crystal	symmetry	system	lab value	functional	remark	result
TiGe2O6	C2	+1.5% biaxial strain in the (001) plane	-	GGA-PBEsol	-	atomic volume 15.5 Å³/atom
platinum diselenide (PtSe₂)	-	freestanding sheet, -1.2% in-plane uniaxial strain perpendicular to the shortest lattice vector	-	GFN1-xTB (tight binding)	doubtful	average electron effective mass 0.42 mₑ
ZrTi2MoN4	P4/mmm	-	-	MACE-MPA-0 (machine-learned potential)	-	bulk modulus B 244 GPa
silicon carbide (SiC)	Imm2	-	SiC (24-layer polytype, R3m): volume 10.37 Å³/atom (diffraction)	Tersoff (force field)	doubtful: it relaxed to a cell whose proportions differ from the given one's by over 8%	atomic volume 10.4 Å³/atom
hawleyite (cadmium sulphide)	-	ε_biax = -3% in the (111) plane	unstrained CdS (sphalerite, F-43m): band gap 2.42 eV (298 K)	GW (G0W0 from PBE)	-	computed lowest direct bandgap 1.748 eV
As₇Eu₂Os₁₂	P-6	-	-	PBE+U	-	E_f 0.13 eV per atom
NaLiBa2P2	P-62m	-	-	GGA-PBE	-	E_f -0.82 eV per atom
Mo₂S₆W	-	freestanding sheet, biaxial strain ε∥ = +1.2%	-	GGA-PBE	-	E_vac − E_CBM 4.44 eV
Al₄CoNi₂Ti	Pm	using the TiCoNi₂Si₄ cell parameters	-	WC	-	D(E) averaged from about 0.2 eV below to about 0.2 eV above EF 0.575 states/eV per atom
AlBInN₃	P3m1	-	-	GW (G0W0 from PBE)	-	computed lowest direct bandgap 1.984 eV
indium germanate (In₂Ge₂O₇)	Fd-3m	at 6 gigapascals	-	r2SCAN meta-GGA	doubtful	directional harmonic mean hole mass ⟨1/mh*⟩⁻¹ 1.851 mₑ
magnesium hafnate (MgHfO₃)	R3c	-	-	GGA-PBE	-	total (electronic + ionic) dielectric constant 17.7
HO₂Sc	Cmc2₁	at 6 gigapascals	-	rev-vdW-DF2	-	atomic volume 9.9 Å³/atom
fluorite lead(II) fluoride	-	at 2.5 gigapascals	PbF2 (CaF2 type, Fm-3m) at ambient pressure: refractive index 1.767 (at 589 nm); PbF2 (fluorite, Fm-3m) at ambient pressure: electronic permittivity 2.9 (approximate value)	GGA-PBEsol	-	minimum optical phonon frequency ω_min at the Γ point (imaginary modes negative) 133.3 cm⁻¹; relative permittivity εr (electronic contribution, averaged over directions) 3.420; n_avg (long-wavelength limit, mean over directions) 1.849; linear birefringence (e-ray index minus o-ray index) 0.000
ordered Na₀.₇₅Li₀.₂₅I	P-43m	-	-	PW91	-	bulk modulus B 11 GPa
cinnabar-type mercuric telluride	-	ε_biax = +1.5% in the (0001) plane	HgTe (zinc blende, F-43m): highest zone-centre phonon 116 cm⁻¹ (film, 1.5 K, resonant Raman scattering)	PET-MAD-S 1.6 (machine-learned potential)	without LO-TO splitting	highest optical phonon frequency at Γ 182 cm⁻¹
As₄Ga₃In₃Sb₂	Cm	-	-	PET-MAD-S 1.6+D3(BJ) (machine-learned potential)	-	E_f -0.31 eV per atom
hcp sodium	-	-	Na (bcc, Im-3m): bulk modulus 6.8 GPa (298 K)	GGA-PBEsol	-	bulk modulus B 8 GPa
In₂PTe	Imma	at 6 gigapascals	-	DFT-LDA	-	atomic volume 22.6 Å³/atom
C₂Hf₂N₃Ti₃	R3m	ε_biax = -1.2% in the (0001) plane	-	r2SCAN meta-GGA	-	D(E) averaged from about 0.2 eV below to about 0.2 eV above EF 0.257 states/eV per atom; ΔE vs. the undeformed cell 5.758 meV atom⁻¹; mean in-plane stress σ∥ (positive = tensile) -7.230 GPa
NbWO4	Cmmm	-2.4% biaxial strain in the (100) plane, other dimensions held	-	DFT-LDA	-	⟨dNN⟩ 1.944 Å; d_min(W–first shell) 1.937 Å; longest W bond length in the first coordination shell 1.987 Å
Hf2ZrC2N	P3m1	-	-	GGA-PBE	-	atomic volume 12.4 Å³/atom
hcp copper	P6₃/mmc	-	-	PET-OMat-S (machine-learned potential)	without LO-TO splitting	highest optical phonon frequency at Γ 245 cm⁻¹
Br₃Cl₃CsKPt	R3m	using the CsRbPtCl₃Br₃ cell parameters	-	PET-MAD-S 1.6 (machine-learned potential)	-	Hill shear modulus 5.79 GPa; isotropic Young's modulus in the Voigt–Reuss–Hill (VRH) scheme 14.67 GPa; second-order elastic constant C11 18.26 GPa; second-order elastic constant C12 6.11 GPa; second-order elastic constant C13 6.33 GPa; second-order elastic constant C33 20.70 GPa